formula  symmetry  experiment  functional  remark  result
1T-PtS2  P-3m1  -  r²SCAN  -  NAC-corrected ω_max at Γ 340 cm^-1
alpha-GaTe  -  highest zone-centre phonon 284 cm⁻¹ (Raman scattering)  revPBE  it relaxed far from the starting structure; without LO-TO splitting  highest-frequency Γ mode without LO–TO splitting 264 cm^-1
3R-InSe  -  -  BLYP  it relaxed far from the starting structure  volume per atom 53.8 Å^3/atom
cubic Cs2KMnF6  Fm-3m  -  r²SCAN  -  isotropic shear modulus 18.7 GPa; Young's modulus of a randomly oriented polycrystal 48.5 GPa; polycrystalline Poisson's ratio ν 0.294
half-Heusler ZrCoSb  F-43m  Young's modulus 207 GPa (sound velocities)  OFR2  -  isotropic shear modulus 84.4 GPa; Young's modulus of a randomly oriented polycrystal 213 GPa; polycrystalline Poisson's ratio ν 0.260; elastic stiffness c11 291 GPa; elastic stiffness c12 75.6 GPa; elastic stiffness c13 75.6 GPa
copper metaborate CuB2O4  -  refractive index 1.75 (at 589 nm), size of the birefringence 0.0031 (at 800 nm, 293 K, static birefringence at the 1.55 eV probe energy)  HSEsol  of the electrons alone, at long wavelengths  refractive index n 1.78; linear birefringence 0.0226
perovskite KMgF3  Pm-3m  -  r2SCAN+rVV10  -  atomisation energy per atom 4.70 eV per atom
NaYbS2  R-3m  -  HSE06+D3  -  calculated direct gap E_g^dir 2.51 eV
cubic CeIn3  Pm-3m  volume 25.80 Å³/atom (diffraction)  BEEF-vdW  -  volume per atom 27.1 Å^3/atom
wulfenite (PbMoO4)  I41/a  shear modulus 24.5 GPa (wulfenite, single crystal, 298 K, isotropic average), Young's modulus 66 GPa, Poisson's ratio 0.35, C11 109.2 GPa (experiment of Coquin 1971), C12 68 GPa (ultrasound velocities), C13 50.7 GPa (experiment of Gabrielyan 1975)  AM05  -  isotropic shear modulus 24.6 GPa; Young's modulus of a randomly oriented polycrystal 66.0 GPa; polycrystalline Poisson's ratio ν 0.340; elastic stiffness c11 105 GPa; elastic stiffness c12 62.0 GPa; elastic stiffness c13 49.8 GPa
rock-salt SrO  Fm-3m  electronic permittivity 3.31 (NaCl type)  GGA-PBEsol  -  electronic dielectric constant 3.87
rhombohedral Zn2GeO4  -  band gap 4.9 eV (300 K)  r2SCANh  -  calculated band gap E_g 3.73 eV
HgCdSBr  Cmmm  -  RPBE  -  cell parameter a 12.058 angstrom; lattice parameter b 30.866 angstrom; length of lattice vector c 4.318 angstrom
HfAu  P4/nmm  -  r²SCAN  -  E_f -0.58 eV per atom
D019 YAl3  P6_3/mmc  -  revPBE+D3  -  volume per atom 18.6 Å^3/atom
NaCl-type YbP  -  -  GGA-PBE  -  magnetization M 0.00 μB/atom
rock-salt TbN  -  -  PBE0  -  elastic stiffness c33 345 GPa; elastic stiffness c44 130 GPa; elastic stiffness c66 130 GPa
filled skutterudite LaRu4P12  -  -  revPBE+D3  -  elastic stiffness c33 328 GPa; elastic stiffness c44 110 GPa; elastic stiffness c66 110 GPa
FeOCl  Pmmn  a = 3.79 Å (on the paper's own axes)  r2SCAN+U+rVV10  -  cell parameter a 3.297 angstrom; lattice parameter b 3.779 angstrom; length of lattice vector c 7.900 angstrom
zero-dimensional perovskite Cs4PbBr6  R-3c  -  r2SCAN+rVV10  -  NAC-corrected ω_max at Γ 131 cm^-1
LBO (LiB3O5)  Pna21  a = 8.446, b = 7.375, c = 5.175 Å (223 K, diffraction, on the paper's own axes)  B3LYP  -  cell parameter a 8.452 angstrom; lattice parameter b 7.362 angstrom; length of lattice vector c 5.253 angstrom
L12 TiRh3  -  -  revPBE+D3  -  E_f -0.66 eV per atom
α-Li2IrO3  -  ordered moment 0.4 μB (for Ir, 5.9 K, neutron powder diffraction)  GGA-PBEsol  -  local spin moment on Ir 0.43 Bohr magnetons
BaLa2In2Se7  Pbam  -  HSE06+D3  -  calculated direct gap E_g^dir 1.49 eV